Calculated properties

Formula	Space group	Case	Functional	Remark	Electron effective mass m* [m_0]	measured
Cd1 S3 Se3 Sn3 Zn2	P31m	-	RPBE	-	0.43	-
Ge1 Si7	Cm	-	PBEsol	doubtful	0.26	-
Ge2SiN4	P21/m	+1.6% biaxial strain in the (001) plane	LDA	-	0.35	-
SnSi4C5	R3m	-	LDA	-	0.36	-
Mo3WS8	Imm2	+1% biaxial strain in the (010) plane	GFN1-xTB (tight binding)	doubtful: it relaxed to a cell whose proportions differ from the given one's by over 8%	0.80	-
Sc4InN5	C2/m	-	LDA	-	0.41	-
defect chalcopyrite CdGa2Se4	I-4	+1% equibiaxial strain in (110)	r2SCAN	-	0.17	unstrained CdGa2Se4 (I-4): electron mass = 0.14 m_e (single crystal, 13 K, analysis of measured exciton spectra)
Ge1 O4 Si1	P2/c	+1% equibiaxial strain in (001)	PBE	-	0.30	-
Al2 As1 B2 N3	Pmm2	external pressure of 8 GPa	PBEsol	doubtful: the gap is so narrow that the bands may be inverted	0.12	-
Hf2 La1 Na1 O6	I-42m	-	r2SCAN	doubtful	1.26	-
Al2 As2 Ga1 P1	Cm	-	PBE	doubtful	0.35	-
In3GaAlP5	Imm2	+3.6% shear strain between [100] and [010]	r2SCAN	-	0.14	-